DFT results

Task: estimate the evGW0 result for K<sub>2</sub>HgCl<sub>2</sub>F<sub>2</sub> (I4/mmm).
Answer: calculated bandgap energy 4.8 eV

Task: estimate the HSE result for zinc rhodium selenide (ZnRh<sub>2</sub>Se<sub>4</sub>) (Fd-3m).
Answer: calculated bandgap energy 1.3 eV

Task: estimate the HSE06+D3 result for hexagonal BN.
Answer: calculated bandgap energy 5.6 eV
In the lab, it shows a band gap of 6.4 eV (hexagonal, approximate).

Task: estimate the r²SCAN result for Li5O2(OH) (P21/m).
Answer: calculated bandgap energy 4.4 eV

Task: estimate the r2SCAN+rVV10 result for Pb(HF2)F (P21/m).
Answer: calculated bandgap energy 4.9 eV

Q: What does GGA-PBE give for the La-Pd compound LaPd (Cmcm)?
A: The calculated bandgap energy is 0.0 eV.

Task: estimate the HSE result for half-Heusler YPtSb.
Answer: calculated bandgap energy 0.8 eV
In the lab, it shows a band gap of 0.16 eV (high-temperature resistivity).

Task: estimate the r²SCAN result for yttrium magnesium niobium boride (Y<sub>2</sub>Mg<sub>2</sub>Nb<sub>3</sub>B<sub>12</sub>) (R3m).
Answer: calculated bandgap energy 0.0 eV

Task: estimate the HSE result for PbCuBS3 (P213).
Answer: calculated bandgap energy 2.2 eV

Task: estimate the HSE result for CdSbBO5 (C2/c).
Answer: calculated bandgap energy 3.9 eV

Q: What does HSE give for Zr<sub>6</sub>CCl<sub>12</sub> (R-3)?
A: The calculated bandgap energy is 1.0 eV.

Task: estimate the HSE result for aluminum vanadium oxide (AlVO<sub>4</sub>) (R32).
Answer: calculated bandgap energy 4.3 eV

Q: What does HSE give for HfSnGeO<sub>6</sub> (P312)?
A: The calculated bandgap energy is 5.4 eV.

Q: What does r2SCAN+rVV10 give for potassium gold fluoride (KAuF<sub>6</sub>) (R-3m)?
A: The calculated bandgap energy is 2.7 eV.

Q: What does HSE give for Cd<sub>2</sub>GeO<sub>4</sub> (Pna2<sub>1</sub>)?
A: The calculated bandgap energy is 2.5 eV.
Measurements on Cd2GeO4 (amorphous) find an optical gap of 3.4 eV.

Q: What does r²SCAN give for the La-Rh-Pd compound La<sub>4</sub>Rh<sub>6</sub>Pd<sub>7</sub> (Im-3m)?
A: The calculated bandgap energy is 0.0 eV.

Q: What does HSE06+D3 give for CuAlSiSe4 (P222)?
A: The calculated bandgap energy is 2.0 eV.

Task: estimate the HSE result for ThI₂F₂ (R3̄m).
Answer: calculated bandgap energy 3.7 eV

Task: estimate the r2SCAN+rVV10 result for strontium tin selenide (Sr<sub>3</sub>Sn<sub>4</sub>Se<sub>7</sub>) (Imm2).
Answer: calculated bandgap energy 0.9 eV

Q: What does DD-r2SCANH with spin-orbit coupling give for CaZrTeO6 (P312)?
A: The calculated bandgap energy is 6.0 eV.

Q: What does r²SCAN give for silver gold tin oxide (Ag<sub>5</sub>Au<sub>3</sub>Sn<sub>4</sub>O<sub>12</sub>) (P-62m)?
A: The calculated bandgap energy is 0.0 eV.

Q: What does r²SCAN give for cesium lithium chloride (CsLiCl<sub>2</sub>) (P4/nmm)?
A: The calculated bandgap energy is 5.9 eV.

Q: What does HSE give for Pb<sub>2</sub>Sn(PO<sub>4</sub>)<sub>2</sub> (C2/c)?
A: The calculated bandgap energy is 4.0 eV.

Task: estimate the r²SCAN result for the Pt-Be compound PtBe (Pm-3m).
Answer: calculated bandgap energy 0.0 eV

Task: estimate the r²SCAN result for strontium iridium silicide (SrIrSi) (I4<sub>1</sub>md).
Answer: calculated bandgap energy 0.0 eV

Task: estimate the HSE result for UB<sub>2</sub>O<sub>6</sub> (C2/c).
Answer: calculated bandgap energy 4.8 eV

Task: estimate the r²SCAN result for α-ZnSO<sub>4</sub>.
Answer: calculated bandgap energy 4.8 eV

Q: What does DD-r2SCANH with spin-orbit coupling give for cesium aluminum oxide (CsAlO<sub>2</sub>) (Fd-3m)?
A: The calculated bandgap energy is 8.0 eV.

Task: estimate the evGW0 result for ferroelectric KH<sub>2</sub>PO<sub>4</sub>.
Answer: calculated bandgap energy 9.7 eV
Experiment gives KH2PO4 (I-42d) a band gap of 6.95 eV (298 K).

Q: What does r2SCAN+U give for SrNiF6 (R-3m)?
A: The calculated bandgap energy is 2.3 eV.

Task: estimate the DD-RSH-CAM with spin-orbit coupling result for matlockite (PbClF).
Answer: calculated bandgap energy 5.1 eV
Experiment gives PbClF (P4/nmm) an optical gap of 4.59 eV (single crystal, transmission edge).

Q: What does HSE give for tungsten molybdenum oxide (WMoO<sub>6</sub>) (Pmn2<sub>1</sub>)?
A: The calculated bandgap energy is 2.6 eV.